TaScSr2O6 [P4/mmm, tetragonal], +1.5% uniaxial strain along [001] by DFT (PBEsol) => calculated Eg^dir 1.528 eV
ZrSr2O2Se2 [I4/mmm, tetragonal], on the lattice of Sr2ZrO2S2 by TASK => calculated Eg^dir 2.686 eV
LaNaK2F6 [I4/m, tetragonal], +0.75% biaxial strain in the (001) plane by M05 => calculated Eg^dir 9.219 eV
Li2Ba7Cd2P12O40 [P-1] by r2SCAN meta-GGA => calculated Eg^dir 4.658 eV
sodium antimony disulfide [C2/m, monoclinic] by HSE06@PBE => calculated Eg^dir 0.764 eV; vs measured: NaSbS2 (alloy, Fm-3m): smallest direct gap = 2.0 eV (film, optical absorption)
BiLuSr2O6 [C2/m, monoclinic] by HSE06 hybrid DFT => calculated Eg^dir 3.703 eV
AgGa2PSe2 [I-4m2] by HSE06 hybrid DFT => calculated Eg^dir 1.331 eV, 50th-percentile optical transition energy 5.585 eV
Hg3BeSeTe3 [Amm2, orthorhombic] by HSE06 hybrid DFT => calculated Eg^dir 0.510 eV, 50th-percentile optical transition energy 3.854 eV
TiZnCu2S2Se2 [Fmm2, orthorhombic] by r2SCAN meta-GGA => calculated Eg^dir 0.803 eV
Ti2RuNiBi2 [I-42d], on the lattice of Ti2RuNiSb2 by BLYP => calculated Eg^dir 0.580 eV
AuSr2Sb [Fm-3m, cubic] by HSE06 hybrid DFT => calculated Eg^dir 0.952 eV
V2MgO2F8 [C2/m, monoclinic], -1% biaxial strain in the (001) plane by rev-vdW-DF2 => calculated Eg^dir 3.204 eV